Simulation summary

## Ti3Cu (P4/mmm)
r²SCAN results
V/N: 16 Å^3/atom
lab value: volume 15.53 Å³/atom (diffraction)

## monoclinic SnSi7GeC (Cm)
HSE results
V/N: 19 Å^3/atom

## monoclinic Sc4FeCoSi2Ge2 (Cm)
vdW-DF3-opt2 results
V/N: 16 Å^3/atom

## cubic Sr2P (Fd-3m)
GGA-PBEsol results
V/N: 40 Å^3/atom

## tetragonal HfTi2C2N (I4mm)
r2SCAN+SOC results
V/N: 11 Å^3/atom

## MgPd2Ga (Fm-3m)
r²SCAN results
V/N: 15 Å^3/atom

## monoclinic TiPt3Cu2 (P2/m)
GGA-PBEsol results
V/N: 14 Å^3/atom

## CsRbAg2Br6 (I-4m2)
GGA-PBEsol results
V/N: 30 Å^3/atom

## L12 NbRu3 (Pm-3m)
GGA-PBEsol results
V/N: 14 Å^3/atom

## monoclinic Sc4AsTeSe3 (Cm)
GGA-PBEsol results
V/N: 22 Å^3/atom

## triclinic Hf4Zr2S3 (P-1)
N12 results
V/N: 19 Å^3/atom

## YRhZn3Cd (R3m)
GGA-PBEsol results
V/N: 16 Å^3/atom